First-principles data

With DFT (PBEsol), we obtain for tetragonal Os-Sn compound OsSn$_2$ [I4/mcm, #140] (uniaxial [100] strain of +3%, laterally clamped) a calculated band-gap energy of 0.00 eV. Calculations on monoclinic Sr-Cu-Ag-Zn compound Sr$_4$CuAg$_3$Zn$_2$ [Cm, #8] (under biaxial strain of +1% in the (001) plane) with SG4 yield a D(E) averaged from about 0.2 eV below to about 0.2 eV above E$_F$ of 0.519 states/eV per atom. Calculations on KNaCdSnS4 [I-4] (+2.25% shear strain between [100] and [001]) with r2SCAN meta-GGA yield a CBM effective mass of 0.32 m₀. Calculations on L10 FePt [P4/mmm] with WC yield a volume of 13.6 Å^3/atom. As measured, it has a volume of 13.80 Å³/atom (diffraction). Calculations on V3In [P4/mmm] (on the lattice of Nb3In) with HISS yield a D(E) averaged from about 0.2 eV below to about 0.2 eV above E$_F$ of 0.878 states/eV per atom and an average Fermi velocity of 3.829 10⁵ m/s. With DFT-LDA, we obtain for monoclinic C$_{18}$H$_8$S$_4$ [P2$_1$/c, #14] a CBM effective mass of 2.58 m₀. With DFT-LDA, we obtain for Ni12AlAs3 [P4/mmm] (remark: doubtful: it includes the strain energy of another functional's geometry) a ΔE$_f$ of -0.30 eV/atom. Calculations on triclinic silver dimolybdate (under biaxial strain of -1% in the (100) plane) with HSE06 hybrid DFT yield a first-shell O bond distance (max.) of 2.058 Å and an ε$_⊥$ (normal to the (100) plane) of 0.462 %. With r2SCAN meta-GGA, we obtain for orthorhombic Re-Fe compound Re$_5$Fe [Cmmm, #65] a bulk modulus B of 333 GPa. With MVS, we obtain for rhombohedral C$_3$H$_{12}$AlN [R3m, #160] a calculated band-gap energy of 6.22 eV. With r2SCAN meta-GGA, we obtain for tetragonal zinc orthotitanate [P4$_3$22, #95] (under biaxial strain of -1.5% in the (001) plane) (remark: doubtful) a harmonic average of the effective mass of holes over crystal directions of 1.606 m₀. With r2SCAN meta-GGA, we obtain for orthorhombic Au$_{12}$Pb$_3$Sb (gold lead antimonide) [Fmm2, #42] a volume of 21.0 Å^3/atom.